| Compound | Space group | Theory | ΔH$_{f}$ [eV/atom] | experiment |
|---|---|---|---|---|
| trigonal Ir$_{2}$O$_{3}$F | P321 | r²SCAN | -0.88 | - |
| rhombohedral SrC$_{2}$ | R-3m | r²SCAN | 0.35 | SrC2 (I4/mmm): formation enthalpy = -18 kcal/mol (298 K) |
| tetragonal La$_{3}$BaAs$_{3}$S | P4/nmm | r²SCAN | -1.98 | - |
| cubic Ni$_{6}$Y$_{3}$N | Pm-3m | r²SCAN | -0.31 | - |
| VO2F | P31 | r²SCAN | -2.65 | - |
| tetragonal GaTaMn$_{2}$ | P4/mmm | r²SCAN | -0.12 | - |
| monoclinic Bi$_{4}$Al$_{3}$Ta$_{3}$ | Cm | r2SCAN+rVV10 | -0.11 | - |
| Ti2Nb7MoTe12S4 | P-6m2 | r²SCAN | -0.75 | - |
| orthorhombic IrTh$_{3}$H$_{4}$O$_{4}$ | Amm2 | r2SCAN+rVV10 | -2.36 | - |
| monoclinic PtK$_{2}$Cs$_{2}$C$_{2}$I$_{2}$ | C2/m | r2SCAN+rVV10 | -0.80 | - |
| cubic AlFeIr$_{2}$ | Fm-3m | r²SCAN | -0.61 | - |
| monoclinic HfGdLiO$_{4}$ | P2$_{1}$/m | r²SCAN | -3.41 | - |
| triclinic TaN$_{2}$ | P-1 | r²SCAN | -1.08 | - |
| monoclinic V$_{3}$SrSi$_{2}$ | C2/m | r²SCAN | -0.45 | - |
| tetragonal TeO$_{2}$ | P-42$_{1}$m | r2SCAN+D4 | -1.08 | TeO2 (P43212): formation enthalpy = -322.7 kJ/mol (298.15 K) |
| cubic VNa$_{7}$O$_{6}$ | P2$_{1}$3 | r²SCAN | -1.90 | - |